* CuMnO2 (P-1): r2SCAN net moment 0.0 μB per atom
* GaBPSb (R3m): HSE06@PBE calculated smallest direct gap 1.748 eV
* Si4GeSn3 (P2), -1% biaxial strain in the (001) plane: PBE density of states within about 0.2 eV of the Fermi level 0.035 states/eV per atom, energy relative to the unstrained cell 1.735 meV/atom, mean in-plane stress, positive in tension -1.072 GPa
* LiBiTiSnO6 (R3), +0.75% uniaxial strain parallel to [11-20]: r2SCAN lattice constant c 27.69 Å, density 6.614 g/cm³, mean distance to the nearest neighbour 2.001 Å, shortest distance from Li to its first shell of neighbours 2.096 Å, longest distance from Li to its first shell of neighbours 2.542 Å, mean transverse strain -0.112 %
* LuPdIn (P-62m), +1% isotropic strain within the (0001) plane: r2SCAN volume 21 Å³ per atom
* Pb2HfNbO6 (P4mm), at 10 GPa: SevenNet-0 (machine-learned potential) volume 13 Å³ per atom
* YIn2AlN4 (Pm): PET-OMAD-S (machine-learned potential) (remark: without LO-TO splitting) top optical phonon 683 cm⁻¹
* rock-salt HgSe (Fm-3m): PBEsol bulk modulus 73 GPa [experiment: HgSe (zinc blende, F-43m): bulk modulus = 51.6 GPa (high-pressure elastic constant measurement)]
* Sr2FeVO6 (P4/mmm), at 16 GPa: PBEsol change in volume -7.423 %
* In2GaAs3 (P3m1): MACE-MPA-0 (machine-learned potential) energy of formation -0.3 eV per atom
* hexagonal trisodium antimonide (P63/mmc): r2SCAN density 2.717 g/cm³, mean distance to the nearest neighbour 3.116 Å, lattice constant a 5.326 Å, lattice constant c 9.490 Å, mean distance from the Na site to its first shell of neighbours 3.384 Å [experiment: density = 2.67 g/cm³ (hexagonal, calculated density), a = 5.36, c = 9.5 Å (α, hexagonal)]
* Sb2Se2Te (R-3m), +2% biaxial strain in (0001), no Poisson relaxation: PBE+D3(BJ) lowest optical phonon at the zone centre (negative if imaginary) 54.45 cm⁻¹
* Li8ZrO6 (R-3): rigid-ion Morse (force field) volume 9 Å³ per atom
* WSn3S3Se5 (P3m1): LDA volume 22 Å³ per atom
* CaEuAl8 (Cmmm): r2SCAN (remark: doubtful) density of states within about 0.2 eV of the Fermi level 0.293 states/eV per atom, spin polarisation near the Fermi level 16.84 %
* Pb2SnNb3O9 (P-3m1): PBEsol volume 13 Å³ per atom